crystal & symmetry & system & method & remark & result & observed \\
\hline
MgZr2N & C2/m & - & WC & doubtful: it includes the strain energy of another functional's geometry & energy of formation -1.08 eV/atom & - \\
Lu2O3 & Cmcm & -2% biaxial strain in the (010) plane & r²SCAN & - & onset of strong absorption (10 per μm) 4.368 eV; reflectance at 589 nm 13.57 %; refractive index at 589 nm 2.167; extinction coefficient at 589 nm 0.000; refractive index at 193 nm 2.568; extinction coefficient at 193 nm 0.437 & unstrained Lu2O3 (Ia-3): refractive index 1.9349 (at 589 nm) \\
Hf$_3$IrHg$_2$Al$_3$ & P$\bar{6}$2m, No. 189 & under 12 GPa & SCAN+rVV10 & - & theoretical band gap 0.00 eV & - \\
15R-ZnS & - & (0001) plane strained biaxially by +4.5% & Stillinger-Weber (force field) & - & volume 20.6 Å³/atom & unstrained ZnS (15-layer polytype, R3m): volume 19.85 Å³/atom (diffraction) \\